Simulation summary

## AlSnS2 (space group I4/mcm)
PET-OMat-S (machine-learned potential) results
volume: 24.1 Å3/atom

## Rb2NaMnF6 (space group I4/mmm)
PET-OMat-S (machine-learned potential) results
volume: 16.0 Å3/atom
measured: volume = 15.15 Å³/atom (diffraction)

## CaRhSi (space group P4/nmm)
MACE-MPA-0 (machine-learned potential) results
volume: 19.9 Å3/atom

## Ti2Ru3Ni2Al3 (space group P4mm)
DFT (PBEsol) results
volume: 13.1 Å3/atom

## CoRu3Ag6Cu6 (space group Pm)
r2SCAN meta-GGA results
remark: doubtful
volume: 14.2 Å3/atom

## ZrCoNiZn (space group I-4m2)
SevenNet-0 (machine-learned potential) results
remark: doubtful
volume: 14.1 Å3/atom

## W3Se3S2Te (space group Cm)
rev-vdW-DF2 results
volume: 20.5 Å3/atom

## TiIn3 (space group I4/mmm)
PET-OMAD-S (machine-learned potential) results
volume: 20.5 Å3/atom